Calculated properties

According to r2SCAN, monoclinic Cs5F4I (C2/m, no. 12) has a heat of formation of -2.62 eV/atom.

At the HISS level, rhombohedral Pb4MgS5 (R-3m, no. 166) (at 1 GPa) (remark: without LO-TO splitting) shows a top zone-centre optical mode of 301 cm-1.

According to HSE06, Ba3OS2 (P-3m1) (+2.4% uniaxial strain along [1-100]) has a theoretical smallest direct gap of 3.213 eV, a strain-induced change in total energy of 1.889 meV/atom and a stress along the uniaxial loading direction (positive for tension) of 0.866 GPa.

According to PBEsol, KLiMgTe2 (I-4m2) (remark: doubtful) has a phonon thermal conductivity κ_ph in the plane normal to c at 300 K of 1.051 W/(m·K).

According to r2SCAN+SOC, rhombohedral Sb3Se2 (R-3m, no. 166) (-2.4% biaxial strain in the (0001) plane) (remark: doubtful) has a strain-induced change in total energy of 6.514 meV/atom.

According to MS0, Zn4SSe2Te (Pmm2) has a mean atomic volume of 23.4 Å³ per atom.

According to MS-PBEl, ZrIrNiSi2 (I-4m2) has a heat of formation of -0.84 eV/atom.

According to rev-vdW-DF2, monoclinic Ta2Nb4Mo3W3 (Cm, no. 8) (remark: doubtful: it includes the strain energy of another functional's geometry) has a mixing energy relative to TaNb2Mo3 and TaNb2W3 in the P2/m structure of -1.383 meV/atom.

According to r2SCAN, cubic V2MoCu (Fm-3m, no. 225) has a mean atomic volume of 13.5 Å³ per atom.

According to r2SCAN, In5As2P3 (R3m) has a theoretical band-gap energy of 0.50 eV. Measurements on In5As2P3 (alloy, F-43m) find a band gap of 0.93 eV (film, 4 K, photoluminescence).

According to r2SCAN, rhombohedral CdZn4O5 (R3m, no. 160) (+3% biaxial strain in the (0001) plane, other dimensions held) has a lowest zone-centre optic mode frequency (negative when imaginary) of 44.11 cm-1.

According to PBEsol+D3(BJ), Rb4ClBr3 (Pm-3m) (-1.2% uniaxial strain along [110]) (remark: without LO-TO splitting) has a top zone-centre optical mode of 116 cm-1.

At the PBEsol+DMFT level, LaTi2MgC (P4/mmm) shows a max. long-lived d moment (PM state) of 0.359 μB, a max. d-shell μ_inst of 1.641 μB and a quasiparticle mass enhancement of 1.277.

At the HSE06 level, tetragonal Na2AgNbO4 (I-42m, no. 121) (remark: without LO-TO splitting) shows a top zone-centre optical mode of 832 cm-1.

According to SCAN, orthorhombic NbWAu2 (Pmmm, no. 47) (on the lattice of NbWIr2) has a D(E) averaged from about 0.2 eV below to about 0.2 eV above E_F of 0.799 states/eV per atom and an avg. Fermi velocity v_F of 4.051 10⁵ m/s.

At the r2SCAN+D3(BJ) level, HfZrS2Te2 (Cm) (-1% biaxial strain in the (100) plane) (remark: without LO-TO splitting) shows a top zone-centre optical mode of 312 cm-1.